Computed values

formula, symmetry, case, method, result, experiment
Sc2AlN3, C2/c, -, DFT (PBEsol), atomic volume 10.3 Å³/atom, -
C1 Hf3 N2, C2/m, -, DFT (PBEsol), formation energy per atom -1.71 eV/atom, -
antifluorite Rb2Se, Fm-3m, -, r²SCAN+D3(BJ)-ATM, atomic volume 42.5 Å³/atom, volume = 42.97 Å³/atom (diffraction)
In1 S3 Sc1, -, "free-standing 2D crystal, constrained to the ScInSe₃ lattice", hybrid DFT (HSE06), computed E_gap 1.81 eV, -
Hf2ZrTiN4, P2/m, +1% biaxial strain in the (001) plane, DFT (PBEsol), atomic volume 11.2 Å³/atom, -
Hf2SnGeO8, Cmmm, -1.5% biaxial strain in the (010) plane, PBE0@PBE, computed E_gap 4.85 eV, -
Al1 As1 In4 P4, Imm2, -, PBE+D3(BJ), hole conductivity effective mass (directional harmonic mean) 0.150 mₑ, -
Bi1 Li1 O6 Ti2, Pmm2, "+2.4% uniaxial deformation along [100], cell otherwise fixed", DFT (PBE), avg. NN distance rNN 1.923 Å; minimum first-shell distance around Li 2.001 Å; longest Li–neighbour distance in the first coordination sphere 2.038 Å, -
Bi1 Ga2 In1 O6, R3, shear strain of +1.2% between the [11̄00] and [0001] directions, DFT (PBEsol), hole conductivity effective mass (directional harmonic mean) 2.253 mₑ; strain-induced change in total energy 0.291 meV/atom; shearing stress 0.646 GPa, -
Ge2 Si1, Pmn2₁, -, DFT (PBE), formation energy per atom 0.04 eV/atom, -
bcc tantalum metal, -, -, DFT (PBE), unit cell dimension a 3.321 Å; ρ_calc 16.40 g/cm³; avg. NN distance rNN 2.876 Å; shortest interatomic distance involving Ta 2.876 Å, "a = 3.3 Å (bcc, 298 K), density = 16.6 g/cm³ (bulk)"
Ge3 Si2 Sn1, Cm, Cm ordering, LAK, atomic volume 24.7 Å³/atom, -